First-principles data

Crystal, Space group, Case, experiment, Theory, Remark, Result
Zr₂Ti₂Se₃S₅, Cm, -, -, r²SCAN+D3(BJ), "doubtful: the cells may differ in a second way, such as a distortion that only some of them made, so their differences needn't come from the stated change", highest zone-center phonon frequency of the computed cell 350.2 cm⁻¹
Ta₃AlB₈, P6/mmm, -, -, GGA-PBEsol, -, volume 8.9 Å3/atom
KLiF2, C2/m, -, -, HSE, -, volume 14.7 Å3/atom
rhombohedral Bi2Se3, R-3m, +1.2% uniaxial strain along [11-20], "unstrained Bi2Se3 (tetradymite, R-3m): band gap = 0.27 eV (298 K)", sX-LDA, -, theoretical lowest direct bandgap 0.593 eV
IrPtCu₂, P4mm, -, -, GGA-PBEsol, -, K_0 235 GPa
TiRuRhGe, F-43m, on the lattice of MnRuRhGe, -, HSE12, without LO-TO splitting, highest phonon wavenumber at q = 0 (without LO–TO splitting) 259 cm⁻¹
Ga₂AlBP₄, R3m, "-2.25% biaxial strain parallel to (112̄0), zero out-of-plane strain", -, GGA-PBEsol, -, E(ε) − E(0) 14.56 meV atom⁻¹; average in-plane stress (σ_xx + σ_yy)/2 (tensile > 0) -6.032 GPa
VNbMoP₃, R3, ε_biax = -1.6% in the (0001) plane, -, SOGGA, -, D(E) averaged from about 0.2 eV below to about 0.2 eV above E_F 0.477 states/eV per atom; E(ε) − E(0) 6.789 meV atom⁻¹; average in-plane stress (σ_xx + σ_yy)/2 (tensile > 0) -4.824 GPa
Pt₂In₂B, Immm, -, -, r²SCAN, -, volume 16.7 Å3/atom
MgHgZnCdTe4, Cm, -2% biaxial strain in the (010) plane, -, SevenNet-l3i5 (machine-learned potential), -, E(ε) − E(0) 4.334 meV atom⁻¹; average in-plane stress (σ_xx + σ_yy)/2 (tensile > 0) -0.982 GPa
Sc₂Ni₄BCSi₂, Amm2, -, -, PET-OMat-S (machine-learned potential), -, Voigt–Reuss–Hill shear modulus 82.71 GPa; polycrystalline Young's modulus (Hill) 214.7 GPa; polycrystalline Poisson's ratio ν (Hill average) 0.298; longitudinal wave speed c_L in a polycrystal 7.094 km s⁻¹; polycrystalline shear wave velocity 3.806 km s⁻¹; Θ_D (elastic) 556.8 K
BaSO3, P21/m, on the lattice of BaSeO3, -, HISS, -, theoretical E_gap 6.58 eV
InGa3P4, Amm2, -, -, GGA-PBEsol, -, volume 21.4 Å3/atom
3R-WS2, R3m, -, volume = 17.74 Å³/atom (diffraction), optB88-vdW, -, volume 18.3 Å3/atom
zinc-blende BeSe, F-43m, +1% biaxial strain in the (001) plane, -, GGA-PBEsol, -, volume 17.1 Å3/atom
In₂Ga₃P₂As₃, R3m, -, -, GGA-PBEsol, -, K_0 67 GPa